First-principles data

Compound & Symmetry & System & expt. & Functional & Remark & Result \\
\hline
Ge3Sn4C3 & R3m, No. 160 & at 5 GPa & - & r2SCAN & - & volumetric strain -5.994 % \\
K2SiBr6 & I4/m & - & - & PBEsol & - & extinction coefficient at 193 nm 1.335; mean long-wavelength refractive index 1.881 \\
Cu8CaBaP4 & C2/m, No. 12 & - & - & HSE06 & doubtful: it includes the strain energy of another functional's geometry & formation energy per atom -0.42 eV/atom \\
FeSi-type RuSi & P213, No. 198 & +2.4% uniaxial strain along [110] & - & r2SCAN & - & average volume per atom 13.2 A^3/atom \\
GaIn3TeSe3 & Pm, No. 6 & Pm order with 28% unlike pairs & - & r²SCAN+D3(BJ) & doubtful: it includes the strain energy of another functional's geometry & formation energy per atom -0.57 eV/atom \\
Cu2BeSiS4 & Ama2, No. 40 & - & - & HISS & doubtful: it includes the strain energy of another functional's geometry & energy relative to the I-42m ordering 0.695 meV per atom \\
vacancy-ordered double perovskite Rb2SnCl6 & Fm-3m & on the lattice of Cs2SnCl6 & unstrained Rb2SnCl6 (Fm-3m): optical gap = 4.42 eV (powder, diffuse reflectance) & AM05 & - & calculated minimum direct energy gap 2.462 eV \\
Mo2Ta2Nb3 & R-3m, No. 166 & - & - & optB88-vdW & - & mean density of states in a window of roughly ±0.2 eV centred on EF 0.970 states/eV per atom \\
Al4OsLa & Pmma, No. 51 & +2.4% biaxial strain in the (010) plane & - & r²SCAN+rVV10 & - & mean density of states in a window of roughly ±0.4 eV centred on EF 0.377 states/eV per atom \\
Al3Ni2Ru3Ti2 & P4mm, No. 99 & - & - & PET-OMat-S (machine-learned potential) & - & Voigt–Reuss–Hill shear modulus 96.63 GPa; E_Hill 245.9 GPa; single-crystal elastic constant C11 308.4 GPa; single-crystal elastic constant C12 121.8 GPa; single-crystal elastic constant C13 108.5 GPa; single-crystal elastic constant C33 325.9 GPa \\
chalcopyrite-type CuPN2 & - & -2.4% uniaxial strain along [001], other dimensions held & - & HSE06+BSE & - & reflectance at 589 nm 17.20 %; refractive index at a wavelength of 589 nm 2.417 \\
Rb2Hg3Pb2S8 & P-1 & - & - & AM05 & doubtful: it includes the strain energy of another functional's geometry & formation energy per atom -0.40 eV/atom \\